Ca2Sc2CBi2 (I4/mmm)
functional: DFT (r2SCAN)
remark: metallic, and in good metals electrons carry most of the heat
bulk-to-shear modulus ratio: 1.45
speed of longitudinal sound waves: 4.46 km/s
transverse acoustic velocity: 2.67 km/s
average sound velocity: 2.95 km/s
TD: 303 K
minimum lattice thermal conductivity κ_min: 0.65 W m-1 K-1

SrIr2Zn2B (P4/mmm)
functional: DFT (r2SCAN)
remark: metallic, and in good metals electrons carry most of the heat
bulk-to-shear modulus ratio: 1.57
speed of longitudinal sound waves: 4.84 km/s
transverse acoustic velocity: 2.84 km/s
average sound velocity: 3.15 km/s
TD: 368 K
minimum lattice thermal conductivity κ_min: 0.90 W m-1 K-1

Eu2 O6 S1 (No. 15)
functional: DFT (r2SCAN)
bulk-to-shear modulus ratio: 2.50
speed of longitudinal sound waves: 5.33 km/s
transverse acoustic velocity: 2.72 km/s
average sound velocity: 3.05 km/s
TD: 392 K
minimum lattice thermal conductivity κ_min: 1.1 W m-1 K-1
observed: Debye temperature 360 K (powder, calorimetric, common value for Y, La, Eu compounds, ±50 K)

Fe1 La1 Ru1 (No. 74)
functional: DFT (r2SCAN)
remark: metallic, and in good metals electrons carry most of the heat
bulk-to-shear modulus ratio: 4.55
speed of longitudinal sound waves: 4.08 km/s
transverse acoustic velocity: 1.68 km/s
average sound velocity: 1.90 km/s
TD: 214 K
minimum lattice thermal conductivity κ_min: 0.59 W m-1 K-1

Ag2 Ba5 Zn1 (No. 140)
functional: DFT (r2SCAN)
remark: metallic, and in good metals electrons carry most of the heat
bulk-to-shear modulus ratio: 2.75
speed of longitudinal sound waves: 2.30 km/s
transverse acoustic velocity: 1.14 km/s
average sound velocity: 1.28 km/s
TD: 110 K
minimum lattice thermal conductivity κ_min: 0.21 W m-1 K-1

Cu1 Eu1 F1 Se1 (No. 129)
functional: DFT (r2SCAN)
bulk-to-shear modulus ratio: 2.40
speed of longitudinal sound waves: 3.82 km/s
transverse acoustic velocity: 1.98 km/s
average sound velocity: 2.21 km/s
TD: 253 K
minimum lattice thermal conductivity κ_min: 0.64 W m-1 K-1

Ba1 O6 Sb2 (No. 162)
functional: DFT (r2SCAN)
bulk-to-shear modulus ratio: 2.21
speed of longitudinal sound waves: 5.28 km/s
transverse acoustic velocity: 2.80 km/s
average sound velocity: 3.13 km/s
TD: 371 K
minimum lattice thermal conductivity κ_min: 0.96 W m-1 K-1

As2 Co2 O5 (No. 2)
functional: r²SCAN+U
bulk-to-shear modulus ratio: 1.72
speed of longitudinal sound waves: 4.20 km/s
transverse acoustic velocity: 2.40 km/s
average sound velocity: 2.67 km/s
TD: 334 K
minimum lattice thermal conductivity κ_min: 0.89 W m-1 K-1

Mn2O3F (Amm2)
functional: r²SCAN+U
bulk-to-shear modulus ratio: 1.96
speed of longitudinal sound waves: 7.12 km/s
transverse acoustic velocity: 3.92 km/s
average sound velocity: 4.37 km/s
TD: 596 K
minimum lattice thermal conductivity κ_min: 1.7 W m-1 K-1

NaIrCdH6 (F-43m)
functional: DFT (r2SCAN)
bulk-to-shear modulus ratio: 2.02
speed of longitudinal sound waves: 3.90 km/s
transverse acoustic velocity: 2.13 km/s
average sound velocity: 2.37 km/s
TD: 336 K
minimum lattice thermal conductivity κ_min: 1.0 W m-1 K-1

P1 Rh2 Y1 (No. 63)
functional: DFT (r2SCAN)
remark: metallic, and in good metals electrons carry most of the heat
bulk-to-shear modulus ratio: 2.45
speed of longitudinal sound waves: 5.68 km/s
transverse acoustic velocity: 2.92 km/s
average sound velocity: 3.27 km/s
TD: 379 K
minimum lattice thermal conductivity κ_min: 0.97 W m-1 K-1

Al4 C1 O3 Ti8 (No. 164)
functional: DFT (r2SCAN)
remark: metallic, and in good metals electrons carry most of the heat
bulk-to-shear modulus ratio: 1.55
speed of longitudinal sound waves: 8.26 km/s
transverse acoustic velocity: 4.86 km/s
average sound velocity: 5.39 km/s
TD: 681 K
minimum lattice thermal conductivity κ_min: 1.8 W m-1 K-1

La3 Zn11 (No. 71)
functional: DFT (r2SCAN)
remark: metallic, and in good metals electrons carry most of the heat
bulk-to-shear modulus ratio: 2.25
speed of longitudinal sound waves: 4.02 km/s
transverse acoustic velocity: 2.13 km/s
average sound velocity: 2.38 km/s
TD: 264 K
minimum lattice thermal conductivity κ_min: 0.64 W m-1 K-1

Mg7 Ti1 (No. 225)
functional: DFT (r2SCAN)
remark: metallic, and in good metals electrons carry most of the heat
bulk-to-shear modulus ratio: 1.99
speed of longitudinal sound waves: 5.98 km/s
transverse acoustic velocity: 3.28 km/s
average sound velocity: 3.66 km/s
TD: 390 K
minimum lattice thermal conductivity κ_min: 0.89 W m-1 K-1

K3BiTe3 (P213)
functional: r²SCAN+rVV10
bulk-to-shear modulus ratio: 1.74
speed of longitudinal sound waves: 2.33 km/s
transverse acoustic velocity: 1.33 km/s
average sound velocity: 1.48 km/s
TD: 130 K
minimum lattice thermal conductivity κ_min: 0.24 W m-1 K-1

Cu1 Sm1 Sn1 (No. 194)
functional: DFT (r2SCAN)
remark: metallic, and in good metals electrons carry most of the heat
bulk-to-shear modulus ratio: 1.60
speed of longitudinal sound waves: 4.21 km/s
transverse acoustic velocity: 2.46 km/s
average sound velocity: 2.73 km/s
TD: 286 K
minimum lattice thermal conductivity κ_min: 0.63 W m-1 K-1

Lu11 O24 Y5 (No. 1)
functional: DFT (r2SCAN)
bulk-to-shear modulus ratio: 2.21
speed of longitudinal sound waves: 5.62 km/s
transverse acoustic velocity: 2.99 km/s
average sound velocity: 3.34 km/s
TD: 410 K
minimum lattice thermal conductivity κ_min: 1.1 W m-1 K-1

Mg1 Pd4 Sc3 (No. 139)
functional: DFT (r2SCAN)
remark: metallic, and in good metals electrons carry most of the heat
bulk-to-shear modulus ratio: 2.92
speed of longitudinal sound waves: 4.89 km/s
transverse acoustic velocity: 2.37 km/s
average sound velocity: 2.67 km/s
TD: 307 K
minimum lattice thermal conductivity κ_min: 0.80 W m-1 K-1

Ce2 Mg17 Ru4 (No. 121)
functional: DFT (r2SCAN)
remark: metallic, and in good metals electrons carry most of the heat
bulk-to-shear modulus ratio: 1.62
speed of longitudinal sound waves: 5.23 km/s
transverse acoustic velocity: 3.04 km/s
average sound velocity: 3.37 km/s
TD: 363 K
minimum lattice thermal conductivity κ_min: 0.82 W m-1 K-1

Cl1 In1 Te1 (No. 14)
functional: r²SCAN+rVV10
bulk-to-shear modulus ratio: 1.66
speed of longitudinal sound waves: 2.57 km/s
transverse acoustic velocity: 1.48 km/s
average sound velocity: 1.65 km/s
TD: 156 K
minimum lattice thermal conductivity κ_min: 0.31 W m-1 K-1

Ba1 O3 V1 (No. 8)
functional: r²SCAN+U
bulk-to-shear modulus ratio: 2.04
speed of longitudinal sound waves: 5.71 km/s
transverse acoustic velocity: 3.11 km/s
average sound velocity: 3.47 km/s
TD: 435 K
minimum lattice thermal conductivity κ_min: 1.2 W m-1 K-1

F6 Rb2 Ti1 (No. 186)
functional: DFT (r2SCAN)
bulk-to-shear modulus ratio: 2.04
speed of longitudinal sound waves: 3.32 km/s
transverse acoustic velocity: 1.81 km/s
average sound velocity: 2.02 km/s
TD: 235 K
minimum lattice thermal conductivity κ_min: 0.59 W m-1 K-1

Ca6 F1 O5 (No. 12)
functional: DFT (r2SCAN)
remark: metallic, and in good metals electrons carry most of the heat
bulk-to-shear modulus ratio: 1.43
speed of longitudinal sound waves: 7.69 km/s
transverse acoustic velocity: 4.62 km/s
average sound velocity: 5.11 km/s
TD: 634 K
minimum lattice thermal conductivity κ_min: 1.6 W m-1 K-1

Nb1 S2 (No. 166)
functional: r²SCAN+rVV10
remark: metallic, and in good metals electrons carry most of the heat
bulk-to-shear modulus ratio: 1.96
speed of longitudinal sound waves: 4.24 km/s
transverse acoustic velocity: 2.34 km/s
average sound velocity: 2.60 km/s
TD: 286 K
minimum lattice thermal conductivity κ_min: 0.67 W m-1 K-1
observed: Nb1 S2 (2H, P63/mmc): Debye temperature 259 K (calorimetric, heat capacity)